## Nb2WCrN4 in Amm2
PET-OMat-S (machine-learned potential) results
mean atomic volume: 10 Å³ per atom

## FeNiB in Fmmm
MACE-MPA-0 (machine-learned potential) results
mean atomic volume: 9 Å³ per atom

## H-LaBO3 in P21/m, +1% uniaxial strain along [001]
DFT-PBE results
remark: without LO-TO splitting
highest optical phonon frequency at Γ: 1233 1/cm

## chromium(II) bromide in P-3m1, 3 GPa
rVV10 results
magnetic moment: 1.3 μB/atom

## InGa3Al2P6 in Pm, uniaxial [010] strain of +1.5%
GW (G₀W₀@PBE) results
computed smallest direct gap: 2.156 eV

## 1T-hafnium diselenide
B3LYP results
computed electronic band gap: 1.5 eV
experiment: band gap 1.13 eV (1T octahedral layered)

## 3C-SiC in F-43m, +0.75% biaxial strain in the (110) plane
GW (G₀W₀@PBE) results
computed electronic band gap: 2.1 eV
experiment: unstrained SiC (β (cubic, 3C), F-43m): band gap 2.3 eV

## In6AlAs7 in Cm, +0.8% uniaxial strain along [100]
MACE-MPA-0 (machine-learned potential) results
strain energy per atom: 0.221 meV per atom
tension-positive uniaxial stress: 0.308 GPa

## ThGeO4 in I41/amd, -1% uniaxial strain along [100]
DFT-r2SCAN results
static relative permittivity: 14

## ordered TiGe0.25Si1.75 in C2, uniaxial [010] strain of -3.6%
PET-MAD-S 1.6 (machine-learned potential) results
strain energy per atom: 15.79 meV per atom
tension-positive uniaxial stress: -10.57 GPa

## ordered In0.5Al0.5P0.5As0.5 in Pmm2
GW (G₀W₀@PBEsol) results
computed electronic band gap: 1.7 eV

## AuHO2, sheet
DFT-PBEsol results
remark: doubtful
electron affinity: 5.1 eV

## ordered Hg0.5Mg0.5Se in P3m1, P3m1 ordering, 25% unlike pairs
DFT-PBEsol results
energy per atom referenced to the P63mc atomic arrangement: -4.530 meV per atom

## ordered In0.5Ga0.25Al0.25N in Aem2
DFT-r2SCAN results
mean atomic volume: 13 Å³ per atom

## lithium gallate in P4_12_12, fixed LiAlO2 cell
DFT-PBEsol results
remark: without LO-TO splitting
highest optical phonon frequency at Γ: 753 1/cm

## ordered Cd0.5Zn0.5S in Pmc2_1
DFT-PBE results
B0: 61 GPa

## Mg2Cd3SeTe4 in Cm, +3% uniaxial strain along [010], other dimensions held
PET-OMat-S (machine-learned potential) results
strain energy per atom: 5.379 meV per atom
tension-positive uniaxial stress: 1.669 GPa

## AuInClBr in Amm2, fixed AgInClBr cell
TPSS results
Fermi-surface average of vF: 4.588 10⁵ m/s

## GeSi2N4 in Cc, (001) biaxial strain, ε∥ = -2.25%, ε⊥ = 0
DFT-PBEsol results
mean nearest-neighbor separation: 1.731 Å
minimum first-shell distance around Ge: 1.797 Å
longest Ge bond length in the first coordination shell: 1.818 Å

## Ru3Ga in Fm-3m
vdW-DF-C09 results
density of states within about 0.2 eV of the Fermi energy: 0.913 states/eV per atom
Fermi-surface average of vF: 2.264 10⁵ m/s
spin polarization around the Fermi energy: -13.35 %
largest atomic spin magnetic moment: 0.865 Bohr magnetons

## Ba2LaRuO6 in R-3
SevenNet-0 (machine-learned potential) results
mean atomic volume: 16 Å³ per atom
experiment: Ba2LaRuO6 (P-1): volume 15.59 Å³/atom (diffraction)

## Sr2ZrGeO6 in Amm2
optB86b-vdW results
me*: 0.36 m_0

## HfNbSi4 in F222
DFT-PBEsol results
density of states within about 0.2 eV of the Fermi energy: 0.227 states/eV per atom

## cesium oxide in R-3m, uniaxial [1-100] strain of +3%
HSE06@PBE results
computed electronic band gap: 1.8 eV
experiment: unstrained Cs2O (R-3m): band gap 2.0 eV (approximate)